DFT results

Q: What does HSE06 give for a 2D slab of ordered SnPtS0.5Se3.5 (space group Cm) (2 ML)?
A: The computed minimum direct band gap is 1.731 eV and the hole conductivity effective mass (directional harmonic mean) is 0.808 m_0.

Task: estimate the HSE06 result for LaBiO2Se (space group P21/m).
Answer: computed minimum direct band gap 3.399 eV

Q: What does HISS+SOC give for As2In3Sb (space group Cmc21)?
A: The computed minimum direct band gap is 0.248 eV.

Q: What does HSE06 give for an As2Mg2Sr(10-11) slab (space group P-3m1) (6.8 Å thick film)?
A: The computed minimum direct band gap is 2.181 eV.

Measurements on bulk AsFeSe (P21/c) find a band gap of 0.6 eV (Arrhenius slope of resistivity).
Q: What does HSE06 give for an AsFeSe(010) slab (space group P21/c) (8.7 Å thick film)?
A: The computed minimum direct band gap is 0.890 eV.

Task: estimate the PBEsol result for the (010) surface of Sc3GaAlN5 (space group Imm2) (6.6 Å film).
Answer: computed minimum direct band gap 0.818 eV

Task: estimate the HSEsol result for an ordered Cd0.8Hg0.2S0.8Te0.2(100) slab (space group Imm2) (8.5 Å thick film).
Answer: computed minimum direct band gap 1.590 eV

Q: What does HSE06+D3 give for a 2D slab of Hf2S3Se3Zr (space group P31m) (2 ML) (remark: doubtful: the run may have ended in a false, metastable or unconverged electronic or spin state)?
A: The computed minimum direct band gap is 2.264 eV.

In experiments on bulk LiO (P63/mmc), the optical gap is 3.0 eV (powder, 295 K, UV/Vis diffuse reflectance).
Q: What does r²SCAN give for a LiO(001) slab (space group Pnma) (12.3 Å thick film)?
A: The computed minimum direct band gap is 3.018 eV.

In experiments on bulk Ge2SSe (alloy, Pnma), the smallest direct gap is 1.38 eV (polarised absorption and photoreflectance).
Q: What does HSE06@PBE give for a sheet of Ge2SSe (space group Pmc21) (1 layer)?
A: The computed minimum direct band gap is 1.865 eV.

Task: estimate the HSE06 result for a film with its surfaces parallel to the (010) planes of ordered Mg0.2Cd0.2Zn0.6Te (ca. 9 Å thick, in the ordered crystal's own setting, outermost Te sites occupied by Se).
Answer: computed minimum direct band gap 2.518 eV

Task: estimate the HSE06 result for an ordered CdS0.25Se0.5Te0.25(100) slab (space group I-42m) (6.1 Å thick film).
Answer: computed minimum direct band gap 3.036 eV